Calculated properties

wolframite-type MgWO4 (space group P2/c), +0.8% biaxial strain in the (001) plane; GGA-PBEsol; calculated smallest direct gap: 3.447 eV [lab value: unstrained MgWO4 (wolframite, monoclinic, P2/c): band gap 4.06 eV]
Au$_{2}$RbCsO$_{4}$ (space group Amm2), at 1 GPa; mBJ; calculated smallest direct gap: 3.016 eV
α-GaAgO$_{2}$ (space group R-3m), -3% biaxial strain in the (0001) plane; HSE; calculated smallest direct gap: 3.331 eV [lab value: unstrained GaAgO2 (β, Pna21): band gap 2.1 eV]
TiHf$_{2}$Se$_{3}$S$_{3}$ (space group P1), at 6 GPa; HSE06+D3(BJ) (remark: doubtful: the gap is so narrow that the bands may be crossed or inverted); calculated smallest direct gap: 1.132 eV
Al$_{2}$CaSe$_{4}$ (space group I-4); evGW0@r2SCAN; calculated smallest direct gap: 4.760 eV
GeBi$_{2}$SeTe$_{3}$ (space group R3m), +2.4% biaxial strain in the (11-20) plane; HISS; calculated smallest direct gap: 0.362 eV
Al$_{3}$InP$_{3}$Sb (space group P3m1); HSE; calculated smallest direct gap: 1.060 eV; hole mass (harmonic mean over directions): 0.282 m_e
CdGaAlSSe3 (space group P1), -2% biaxial strain in the (001) plane; HSE; calculated smallest direct gap: 3.014 eV; energy relative to the unstrained cell: 2.973 meV/atom; mean in-plane stress, positive in tension: -0.958 GPa
AlCd$_{2}$AuSe$_{4}$ (space group I-42m), on the lattice of AgCd2AlSe4; MN15; calculated smallest direct gap: 2.514 eV
MgB$_{2}$GeN$_{4}$ (space group I-42m), +1.2% uniaxial strain along [100]; HISS; calculated smallest direct gap: 5.194 eV
ZnHgCd$_{2}$Se$_{3}$S (space group Pmm2), -1.2% biaxial strain in the (001) plane; SCAN+rVV10; calculated smallest direct gap: 0.487 eV
Li$_{2}$RbCsTe$_{2}$ (space group P4mm), on the lattice of CsRbLi2Se2; r2SCAN+D3(BJ)-ATM; calculated smallest direct gap: 2.433 eV